| Crystal | Symmetry | Case | Functional | Theoretical band gap [eV] | observed |
|---|---|---|---|---|---|
| (010)-oriented monoclinic GeSi₃ surface | P2₁/m | 5.8 Å film with H-terminated surfaces | HSE06 | 2.8 | - |
| tetragonal BaSrF₄ (barium strontium fluoride) | P4/nmm | (100) surface plane, slab thickness = 4.2 Å | PBEsol | 5.9 | - |
| NbSb3O10 | Cm | - | PBE | 1.3 | - |
| rhombohedral Ni₃C | - | - | PBE | 0.0 | - |
| rhombohedral BaCaF₄ (barium calcium fluoride) | R-3m | (11-20) surface plane, slab thickness = 4.1 Å | optB88-vdW | 5.9 | - |
| ferroelectric LiNbO3 | R3c | - | HSE06@PBE | 5.5 | optical gap = 3.78 eV (single crystal, indirect, non-reduced crystal, optical absorption) |
| polar orthorhombic ZrO₂ | - | - | PBEsol | 3.8 | ZrO2 (P21/c): band gap = 5.5 eV |
| hexagonal Ni₂SbTe₂ | P6₃/mmc | 2D sheet, thickness of 3 layers | LDA | 0.0 | - |
| GaAlO3 | R-3 | (11-20) surface, 4.9 Å film | HSE06@PBE | 3.6 | GaAlO3 (alloy, R-3c): band gap = 6.45 eV (film, XPS energy-loss onset) |
| (11-20)-oriented rhombohedral B₂NP surface | R3m | slab thickness = 5.8 Å | HSE06 | 2.1 | - |
| orthorhombic InBr (indium bromide) | Cmcm | (010) surface plane, slab thickness = 6.0 Å | HSE06 | 3.0 | InBr (Cmcm): band gap = 2.13 eV (an indirect exciton gap, at 2 K, by wavelength-modulated absorption, on a single crystal) |
| AlH3 | Pnnm | (100) surface, 8.1 Å film | HSE06@PBE | 3.7 | bulk AlH3 (R-3c): optical gap = 3.72 eV (powder, UV-vis diffuse reflectance absorption edge) |
| (11-20)-oriented trigonal Cd₂SeTe surface | P3m1 | slab thickness = 9.1 Å | HSE06@PBE | 2.1 | - |
| NbMo2 | Fmmm | (100) surface, 7.9 Å film | RPBE | 0.0 | - |
| (110)-oriented tetragonal WSi₂ surface | I4/mmm | slab thickness = 13.6 Å | LDA | 0.0 | WSi2 (hexagonal, P6222): band gap = 0.4 eV (film, from temperature dependence of resistivity, resistivity versus temperature) |
| trigonal Se | P3₁21 | - | rev-vdW-DF2 | 0.5 | band gap = 1.8 eV (hexagonal selenium, quoted experimental value) |
| monoclinic CdZn₅Te₂SSe₃ | Cm | - | PBE | 1.0 | - |
| (11-20)-oriented rhombohedral Sn₂SeTe surface | R-3m | slab thickness = 8.8 Å | HSE03 | 1.0 | - |
| triclinic B₆AlInP₄As₄ | P1 | - | PBEsol+D3(BJ) | 0.0 | - |
| (11-20)-oriented rhombohedral MgCdSTe surface | R3m | slab thickness = 6.5 Å | RPBE+D3 | 2.1 | - |
| (100)-oriented rutile GeO₂ surface | P4₂/mnm | slab thickness = 11.1 Å | PBEsol+D3(BJ) | 2.0 | bulk GeO2 (rutile, P42/mnm): band gap = 4.68 eV |
| HfSSe | C2/m | sheet, 3 layers | PBE+D3(BJ) | 0.5 | - |
| trigonal SnPt₂S₆ (tin platinum sulfide) | P-31m | - | HSE06@PBE | 1.9 | - |
| 1T-SnS₂ | - | 2D sheet, thickness 1 layer | vdW-DF-cx | 1.5 | SnS2 (P-3m1): band gap = 2.27 eV (monolayer) |